First-principles data

Within DFT-PBEsol, HfWTi₂O₈ (hafnium tungsten titanium oxide) [Pm, #6] is found to have a density of states N(E) averaged over approximately E_F ± 0.4 eV of 0.141 states/eV per atom.

Within DFT-PBE, the neutral Pt self-interstitial in Pt₅CdAs (platinum cadmium arsenide) [P4/mmm, #123] (calculated in a cell of 28 atoms) (remark: doubtful: the average over energy may be far from the value at the Fermi level itself, and can even change the other way) is found to have a density of states N(E) averaged over approximately E_F ± 0.4 eV of 0.480 states/eV per atom.

A two-dimensional structure of YCBr was studied in DFT-PBE, where its density of states N(E) averaged over approximately E_F ± 0.4 eV equals 0.237 states/eV per atom.

Within DFT-PBE, a neutral Ir vacancy (site 2 of 2) in TiIrO4 [Pmmm] (24-atom cell) is found to have a density of states N(E) averaged over approximately E_F ± 0.4 eV of 0.437 states/eV per atom.

B2 AlRu [Pm-3m] was studied in PBE+SOC, where its density of states N(E) averaged over approximately E_F ± 0.4 eV equals 0.732 states/eV per atom.

rhodium was studied in optB86b-vdW, where its density of states N(E) averaged over approximately E_F ± 0.4 eV equals 1.405 states/eV per atom, its direction-averaged Drude plasma frequency equals 10.09 eV and its ⟨ρλ⟩ (orientational average) equals 3.221 10⁻¹⁶ Ω m². Experiment gives it a plasma energy of 4.16 eV (from infrared Drude fit, optical). Experiment gives Rh (Fm-3m) a product of resistivity and mean free path of 4.5 10⁻¹⁶ Ω m² (film, by Fuchs' model, Fuchs-Sondheimer fit of resistivity against thickness).

A two-dimensional structure of tantalum disulfide was studied in PW91, where its density of states N(E) averaged over approximately E_F ± 0.4 eV equals 0.426 states/eV per atom.

TaSi₅C₆ [P3m1, #156] was studied in DFT-PBEsol, where its density of states N(E) averaged over approximately E_F ± 0.4 eV equals 0.184 states/eV per atom.

Hf substituting for Ti in Ti2CN [R-3m] (1 in 14) was studied in DFT-PBE, where its density of states N(E) averaged over approximately E_F ± 0.4 eV equals 0.319 states/eV per atom.

Within DFT-PBEsol, an Au substitutional on Ag in Ag-Al compound AgAl₃ [C2/m, #12] (1 of 9 replaced) (remark: doubtful) is found to have a density of states N(E) averaged over approximately E_F ± 0.4 eV of 0.313 states/eV per atom.

A neutral C vacancy (site 1 of 2) in Ta6C2N [P312] (27-atom cell) was studied in DFT-PBEsol, where its density of states N(E) averaged over approximately E_F ± 0.4 eV equals 0.426 states/eV per atom.

TaWC (tantalum tungsten carbide) [P3m1, #156] was studied in WC, where its density of states N(E) averaged over approximately E_F ± 0.4 eV equals 0.348 states/eV per atom.